At the LC-ωPBE level, NaBa2Cu3S5 (space group C2/m) (on the r2SCAN structure) shows a calculated band gap of 6.45 eV.

At the DFT-HSE06 level, rock-salt CsH (space group Fm-3m) shows a calculated band gap of 3.27 eV. When it is measured, the band gap is 4.4 eV (at zero pressure).

At the AM05 level, AlTi4N3 (space group P63/mmc) shows a bulk modulus of 213 GPa. Experiment gives AlTi4N3 (P63/mmc) a bulk modulus of 185 GPa (sound velocities).

According to PBEsol, at 300 K with vibrations, on the crystal relaxed again in that, monoclinic LiN<sub>3</sub> (space group No. 12) has a volume of 11.3 Å³/atom.

At the vdW-DF2 level, buetschliite (K<sub>2</sub>Ca(CO<sub>3</sub>)<sub>2</sub>) shows a bulk modulus of 51 GPa. Experiment gives it a bulk modulus of 48.8 GPa (single crystal, 298 K, single-crystal synchrotron XRD in helium to 6 GPa).

According to HSE06+D3, B3 BeTe has an electronic permittivity of 6.91. When it is measured, the electronic permittivity is 7 (zinc blende, 298 K, infrared reflection).

According to BEEF-vdW, yttrium gallium garnet (Y<sub>3</sub>Ga<sub>5</sub>O<sub>12</sub>) has a longitudinal speed of sound of 6.80 km/s, a transverse speed of sound of 3.80 km/s and a Debye temperature of 549 K. In experiments on it, the Debye temperature is 585 K (garnet, from elastic constants).

At the optB88-vdW level, spinel MnFe<sub>2</sub>O<sub>4</sub> shows a bulk modulus of 158 GPa. Experimentally, it has a bulk modulus of 185 GPa (spinel).

According to DFT-r2SCAN, spinel-type K<sub>2</sub>Hg(CN)<sub>4</sub> has a lattice constant a of 12.821 Å. Experiment gives K2Hg(CN)4 (Fd-3m) a = 12.79 Å (H1_1 (spinel type), diffraction).

According to vdW-DF2, alabandite (MnS) has a volume of 18.5 Å³/atom. Experimentally, it has a volume of 17.82 Å³/atom (diffraction).

According to B3LYP, BaMnO3 (space group P63mc) has a calculated least direct gap of 4.17 eV.

At the G0W0 from r2SCAN with spin-orbit coupling level, CdI2-type MnI<sub>2</sub> (r2SCAN+U+rVV10 relaxed structure) shows a calculated band gap of 3.73 eV. When MnI2 (P-3m1) is measured, the band gap is 4.4 eV (film, 1 layer, scanning tunnelling microscopy and spectroscopy).

According to LAK, spinel CdCr<sub>2</sub>Se<sub>4</sub> has an elastic constant C33 of 91.7 GPa, an elastic constant C44 of 38.3 GPa and an elastic constant C66 of 38.3 GPa.

According to BLYP, triclinic K<sub>2</sub>Au<sub>2</sub>SnS<sub>4</sub> (space group No. 2) has a calculated band gap of 1.78 eV. In the lab, it shows a band gap of 2.78 eV.

At the LAK level, Ru shows a bulk modulus of 292 GPa. When it is measured, the bulk modulus is 320.8 GPa (300 K).

According to DFT-HSE06, hcp Tm (space group P63/mmc) has a bulk modulus of 46 GPa. When it is measured, the bulk modulus is 44.5 GPa (hexagonal).